| Crystal | Space group | Case | Theory | Remark | Result | experimental value |
|---|---|---|---|---|---|---|
| Pb2HfZrO6 | P4/mmm | on the lattice of Pb2HfTiO6 | DFT (PBEsol) | - | hole mass (harmonic mean over directions) 0.406 m_e | - |
| Cs2FeBrF6 | I4/mmm | +2.4% uniaxial strain along [110] | hybrid DFT (HSE06) | - | magnetic moment 0.50 μB/atom | - |
| SrSbAsO6 | P-31m | - | HSEsol | - | computed band gap 4.60 eV | - |
| Mn2GeCl6 | C2/m | spins parallel | optB86b-vdW+U | - | magnetic moment 1.11 μB/atom | - |
| BaSiF6 | R-3 | - | hybrid DFT (HSE06) | doubtful | hole mass (harmonic mean over directions) 5.487 m_e | - |
| Ca3SeTe2 | P-3m1 | on the lattice of Ca3STe2 | hybrid DFT (HSE06) | - | bulk modulus 50 GPa | - |
| Na4Li4HfZrO8 | P-1 | - | LAK | doubtful | hole mass (harmonic mean over directions) 1.502 m_e | - |
| C6H8N2O2 | P21/c | at 3 GPa | rVV10 | - | computed smallest direct gap 2.070 eV | - |
| HfCu5Au4 | C2/m | - | DFT (r2SCAN) | - | volume 14.8 Å³/atom | - |
| Cs4MgCdSi2 | C2/m | - | hybrid DFT (HSE06) | - | computed band gap 0.71 eV | - |
| PdSe | P63/mmc | - | DFT-LDA | - | density of states within about 0.2 eV of the Fermi level 0.475 states/eV per atom; mean Fermi velocity 4.765 10⁵ m/s | - |
| TlPtBiO6 | P312 | - | MACE-MPA-0 (machine-learned potential) | without LO-TO splitting | highest zone-center phonon 518 cm-1 | - |
| Ge | Pm-3n | - | GFN1-xTB (tight binding) | - | volume 19.0 Å³/atom | Ge (Fd-3m): volume 22.64 Å³/atom (298 K, diffraction) |
| CrMoAs2 | Pmc21 | at 12 GPa | HSE12s | - | density of states within about 0.2 eV of the Fermi level 0.372 states/eV per atom | - |
| cyclododecasulfur (S) | - | at 3 GPa | r2SCAN+D3(BJ) | - | electron effective mass 0.50 m_e | - |
| LuPt5 | P6/mmm | - | DFT (PBEsol) | - | formation energy -0.59 eV/atom | - |